First-principles data

LiYPb2 (P4/nmm, No. 129) was studied in r2SCAN, where its average volume per atom equals 25.2 Å³/atom. Within r2SCAN, Sc2Ni3Al4Si6 (I4/mmm) is found to have a ΔHf of -0.51 eV atom⁻¹. Within r2SCAN+U, SrCr3O4 (Pm-3n, No. 223) is found to have a ΔHf of -2.18 eV atom⁻¹. YCuS2 (P2_1/c, No. 14) was studied in r2SCAN, where its average volume per atom equals 18.6 Å³/atom. Measurements on YCuS2 (Pnma) find a volume of 21.06 Å³/atom (diffraction).